Simulation summary

We ran r2SCAN on ZnCu6Si (P-6m2, No. 187) and found that its atomic volume is 11.7 Å^3/atom.

When rock-salt LiBr is calculated with r2SCAN, the atomic volume is 20.6 Å^3/atom. Experimentally, it has a volume of 20.81 Å³/atom (diffraction).

When InAu2Ag2 (C2/c, No. 15) is calculated with r2SCAN, the atomic volume is 18.2 Å^3/atom.

We ran r²SCAN+rVV10 on In3Se (R-3m, No. 166) and found that its atomic volume is 26.1 Å^3/atom.

When InZnSbTe (R3m, No. 160) is calculated with r²SCAN+rVV10, the atomic volume is 31.6 Å^3/atom.

We ran r2SCAN on AlB2-type MnB2 (P6/mmm, No. 191) and found that its atomic volume is 7.9 Å^3/atom. Measurements on it find a volume of 7.92 Å³/atom (diffraction).

We ran r2SCAN on Hf6N5 (C2/m) and found that its atomic volume is 12.6 Å^3/atom.

When Sn2Pr (Cmmm, No. 65) is calculated with r²SCAN+rVV10, the atomic volume is 28.1 Å^3/atom.

We ran r²SCAN+rVV10 on Ba2Sc2O5 (Ima2) and found that its atomic volume is 16.1 Å^3/atom.

We ran r2SCAN on Ga2Ti (I41/amd, No. 141) and found that its atomic volume is 15.4 Å^3/atom.

When SrAuAl6 (P4/mmm) is calculated with OFR2, the atomic volume is 20.2 Å^3/atom.

We ran r2SCAN on Al8Cr4La (I4/mmm, No. 139) and found that its atomic volume is 16.9 Å^3/atom.

When Ta3O7F (Cmmm, No. 65) is calculated with r2SCAN, the atomic volume is 12.1 Å^3/atom.

We ran r2SCAN on AlInCdSe4 (I-4, No. 82) and found that its atomic volume is 28.0 Å^3/atom.

We ran HSE06 on SrLiAs (Pnma, No. 62) and found that its atomic volume is 23.2 Å^3/atom. Experiment gives it a volume of 23.13 Å³/atom (295 K, diffraction).

We ran r2SCAN on stannite-type MnCu2GeTe4 and found that its atomic volume is 27.9 Å^3/atom.

We ran r2SCAN on UBaS3 (Pnma, No. 62) and found that its atomic volume is 28.5 Å^3/atom. When it is measured, the volume is 27.70 Å³/atom (100 K, diffraction).

We ran r²SCAN+rVV10 on InBiO2 (R-3m, No. 166) (no spin) and found that its atomic volume is 15.5 Å^3/atom.

We ran r2SCAN on Ru4MnSr10O20 (I4/m, No. 87) and found that its atomic volume is 13.7 Å^3/atom.

We ran r2SCAN on Ba2Cs2O3 (R-3m, No. 166) and found that its atomic volume is 26.4 Å^3/atom.

When NiTmGe3 (Cmmm, No. 65) is calculated with r²SCAN+rVV10, the atomic volume is 17.2 Å^3/atom.

We ran r2SCAN on CsTe2S4 (P1) and found that its atomic volume is 34.6 Å^3/atom.

We ran r2SCAN on Al2CoFe2B2 (Cmmm, No. 65) and found that its atomic volume is 9.8 Å^3/atom.

We ran r²SCANh on InScS3 (I41/amd, No. 141) and found that its atomic volume is 23.3 Å^3/atom.